Calculated properties

r2SCAN predicts that Li2W2O7 (P-1) (-1% biaxial strain in the (001) plane) has a theoretical band gap Eg of 3.94 eV. As measured, unstrained Li2W2O7 (P-1) has an optical gap of 4.03 eV (powder, absorption onset in UV-Vis diffuse reflectance).
PBE+D3(BJ) predicts that NbReS2Se2 (R3m) (+3% biaxial strain in the (0001) plane) (remark: doubtful: the average over energy may be far from the value at the Fermi level itself, and can even change the other way) has an electronic DOS in a window of about ±0.2 eV centered on the Fermi energy of 0.656 states/eV per atom.